Simulation summary

crystal	space group	system	measured	functional	remark	result
PbBr₂	Pnma	sheet, 3 layers	-	LDA	-	cleavage energy 0.12 J/m2
TiSn2S3Se3	R3	-	-	r²SCAN+D3(BJ)	doubtful: the gap is so narrow that the bands may be inverted	hole mass (harmonic mean over directions) 0.461 m_e
PbNCSCl	P2₁/m	-	-	HSE06	-	theoretical band gap 3.73 eV
Zn₂Li₂SbP	P-4m2	-	-	PBEsol	-	shear modulus (Hill average) 38.69 GPa; Young's modulus (Hill average) 94.47 GPa; energy of mixing from LiZnP and LiZnSb in the F-43m structure 39.78 meV/atom; Poisson's ratio (Hill average) 0.221; longitudinal speed of sound in a polycrystal 4.855 km/s; transverse speed of sound in a polycrystal 2.906 km/s
ordered In₀.₅Ga₀.₅Sb(11-20)	P3m1	8.9 Å film	-	PBE	-	ionization energy 4.74 eV
Zn₂CdSSe₂	Cm	-	-	HSE06+D3(BJ)	-	theoretical smallest direct gap 2.028 eV
Sc2Te3	R-3m	-	Sc2Te3 (Fddd): volume = 29.41 Å³/atom (298 K, diffraction)	PBE+D3(BJ)	-	volume 28.4 Å³/atom
zinc-blende AlP	F-43m	(110) surface, 5.8 Å film	-	PBEsol	-	surface energy 1.06 J/m2
Al₂Ga₃P₄As	Cm	Ga(P)[0] (site 3 of 4), 30-atom cell	-	PBE	doubtful: the moment doesn't fit the electron count, so bands are partly filled on this k-mesh	net spin moment of the cell 0.792 μB; largest spin moment on one atom 0.102 μB
orthorhombic NiTiSi	Pnma	-	-	PBE	doubtful: it includes the strain energy of another functional's geometry	formation energy -0.84 eV/atom
trirutile-type Ta₂MgO₆(001)	-	9.2 Å film	-	HSE06@PBE	-	ionization energy 8.85 eV
PtSnSSe₃	Pm	sheet, 4 layers	-	LDA	doubtful	ionization energy 5.06 eV
HgCdSeTe(11-20)	R3m	9.1 Å film	-	PBE	-	theoretical band gap 0.95 eV
Al₂Ta₃Zr₃C₄	P-3m1	-	-	PBEsol	-	density of states within about 0.4 eV of the Fermi level 0.308 states/eV per atom
AuBr	P42/ncm	sheet, 3 layers	-	vdW-DF-cx	-	electron affinity 3.87 eV
Zr₃N₂	R-3c	-	-	PET-MAD-S 1.6 (machine-learned potential)	-	volume 14.5 Å³/atom